First-principles data

Crystal & Symmetry & Case & Functional & Remark & Result & expt. \\
\hline
IrCo & R-3m & +1% biaxial strain in the (0001) plane & DFT-PBEsol & - & electronic DOS in a window of about ±0.4 eV centered on the Fermi energy 1.308 states/eV per atom; maximum spin magnetic moment on a single atom 1.486 μ_B; E$_{strain}$ 5.261 meV atom⁻¹; direction-averaged in-plane stress σ$_{ip}$ (positive for tension) 6.673 GPa & - \\
cubic aluminum phosphide & - & ε_[110] = -4.5%, uniaxial & GW (G0W0@PBE) & - & calculated electronic band gap 1.89 eV & unstrained AlP (F-43m): band gap 2.5 eV (4 K, excitonic edge of the indirect gap) \\
Sr$_{2}$H$_{3}$I & P$\bar{3}$m1, No. 164 & +2% strain along the [1$\bar{1}$00] axis, no transverse cell relaxation & DFT-r2SCAN & - & hole effective mass (harmonic mean over directions) 0.380 m_0 & - \\
NbHfPb2O6 & P4/mmm, No. 123 & (001) in-plane biaxial strain of +0.75% & optB88-vdW & doubtful & E$_{strain}$ 1.808 meV atom⁻¹ & - \\
SnPtS$_{2}$Se$_{2}$ & - & 2D sheet, under an in-plane biaxial strain of +2.4% & DFT-PBE & doubtful & valence band maximum below the vacuum level 6.10 eV & - \\
Ag-Cu-Sn compound Ag$_{3}$Cu$_{3}$Sn$_{2}$ & Pmm2, No. 25 & ε$_{biax}$ = -0.75% in the (100) plane & DFT (LDA) & - & electronic DOS in a window of about ±0.2 eV centered on the Fermi energy 0.247 states/eV per atom; direction-averaged in-plane stress σ$_{ip}$ (positive for tension) -1.101 GPa & - \\
ordered Sn$_{0.125}$Si$_{0.875}$C & P3m1, No. 156 & ε$_{biax}$ = -2.4% in the (0001) plane & DFT-r2SCAN & - & unit-cell edge length a 3.063 Å; lattice constant c 20.75 Å; calculated density 4.053 g/cm³; average nearest-neighbor distance 1.882 Å; minimum first-shell coordination distance d$_{min}$ of C 1.831 Å; maximum first-shell C–neighbour separation r$_{max}$ 2.024 Å & - \\
Pb$_{2}$ZrSnO$_{6}$ (lead zirconium tin oxide) & Pmm2, No. 25 & - & DFT-PBE & - & ΔH$_{f}$ -1.94 eV atom⁻¹ & - \\
GaAl & R-3m & -1.5% biaxial strain in the (10-10) plane & DFT (LDA) & doubtful & E$_{strain}$ 0.790 meV atom⁻¹ & - \\
ordered AlP$_{0.5}$Sb$_{0.5}$ & R3m, No. 160 & at 2 GPa & GW (G0W0@PBE) & - & calculated electronic band gap 1.16 eV & - \\
tetragonal diplatinum silicide & - & ε$_{biax}$ = -0.5% in the (001) plane & DFT-r2SCAN & - & electronic DOS in a window of about ±0.2 eV centered on the Fermi energy 0.231 states/eV per atom; Fermi-surface average of v$_{F}$ 11.44 10⁵ m/s; E$_{strain}$ 0.827 meV atom⁻¹; direction-averaged in-plane stress σ$_{ip}$ (positive for tension) -1.714 GPa & - \\
cinnabar-type mercury selenide & P3$_{2}$21, No. 154 & - & GW (G0W0@PBE) & - & calculated minimum direct band gap 1.147 eV & HgSe (F-43m): band gap 0.0 eV (zero-gap material) \\
GeSi5 & I-4m2 & - & PET-OMAD-S (machine-learned potential) & without LO-TO splitting & highest-frequency Γ mode without LO–TO splitting 492 cm⁻¹ & - \\
alpha-NbPd$_{3}$ & - & ε$_{biax}$ = -0.8% in the (100) plane & PET-OMat-S (machine-learned potential) & - & volume per atom 15.6 A^3/atom & unstrained NbPd3 (I4/mmm): volume 14.90 Å³/atom (diffraction) \\
rock salt indium nitride & Fm$\bar{3}$m, No. 225 & - & GFN1-xTB (tight binding) & without LO-TO splitting & highest-frequency Γ mode without LO–TO splitting 256 cm⁻¹ & InN (F-43m): highest zone-centre phonon 457 cm⁻¹ (film, Raman scattering) \\
ordered GaSe$_{0.25}$S$_{0.75}$ & P3m1, No. 156 & - & PET-OMat-S+D3(BJ) (machine-learned potential) & without LO-TO splitting & highest-frequency Γ mode without LO–TO splitting 348 cm⁻¹ & - \\
NaAg$_{2}$NbTe$_{4}$ (sodium silver niobium telluride) & I$\bar{4}$2m, No. 121 & - & DFT-PBE & doubtful: the gap is so narrow that the bands may be crossed or inverted & calculated minimum direct band gap 0.414 eV & - \\
Ba$_{2}$NbTiO$_{6}$ (barium niobium titanium oxide) & P4/mmm, No. 123 & - & rSCAN & - & electronic DOS in a window of about ±0.2 eV centered on the Fermi energy 0.203 states/eV per atom & - \\
GaAlNP & Pmm2, No. 25 & - & DFT-PBE & doubtful & electronic DOS in a window of about ±0.2 eV centered on the Fermi energy 0.039 states/eV per atom & - \\
Ce-Sn compound Ce$_{3}$Sn & Pm$\bar{3}$m, No. 221 & in the La$_{3}$Sn lattice & DFT-PBE & - & magnetic moment per atom 1.01 μB per atom & - \\
KNaBiNbO$_{6}$ & Pmmm, No. 47 & - & rSCAN & doubtful: it includes the strain energy of another functional's geometry & ΔH$_{f}$ -1.92 eV atom⁻¹ & - \\
sodium lanthanum titanate & P4/mmm, No. 123 & - & LAK & doubtful & hole effective mass (harmonic mean over directions) 1.261 m_0 & - \\
TaGe (tantalum germanide) & I$\bar{4}$m2, No. 119 & - & r²SCAN+SOC & doubtful: it includes the strain energy of another functional's geometry & ΔH$_{f}$ 0.30 eV atom⁻¹ & - \\
tellurium & C2/m, No. 12 & - & rev-vdW-DF2 & - & volume per atom 32.2 A^3/atom & Te (P3121): volume 33.99 Å³/atom (diffraction) \\
SnSi5C6 & P3m1 & +3% uniaxial strain along [11-20] & HSE06@PBE & - & calculated minimum direct band gap 3.453 eV & - \\
Tm5Mn6Co13C6 & P6/mmm & - & DFT-PBE & - & ΔH$_{f}$ -0.14 eV atom⁻¹ & - \\
RbAu$_{3}$Se$_{2}$ (rubidium gold selenide) & P$\bar{3}$m1, No. 164 & - & revPBE & - & hole effective mass (harmonic mean over directions) 0.583 m_0 & - \\
H$_{4}$NF & P6$_{3}$mc, No. 186 & +6.75% shear deformation between [1$\bar{1}$00] and [0001] & DFT-PBE & without LO-TO splitting & highest-frequency Γ mode without LO–TO splitting 3085 cm⁻¹ & unstrained H4NF (P63mc): highest zone-centre phonon 2876 cm⁻¹ (powder, Raman spectroscopy) \\
half-Heusler TiPtGe & - & - & DFT-PBEsol & without LO-TO splitting & highest-frequency Γ mode without LO–TO splitting 248 cm⁻¹ & - \\
Cu$_{6}$CSe & P$\bar{6}$m2, No. 187 & - & DFT (LDA) & - & electronic DOS in a window of about ±0.2 eV centered on the Fermi energy 0.209 states/eV per atom & - \\
GaAl$_{2}$BN$_{4}$ & Pm, No. 6 & at 12 GPa & GW (G0W0@PBE) & - & calculated electronic band gap 5.11 eV & - \\
MnFePdNi9 & P4mm & - & DFT-PBE & - & electronic DOS in a window of about ±0.4 eV centered on the Fermi energy 1.108 states/eV per atom; spin polarisation near the Fermi level -42.79 %; maximum spin magnetic moment on a single atom 3.237 μ_B & - \\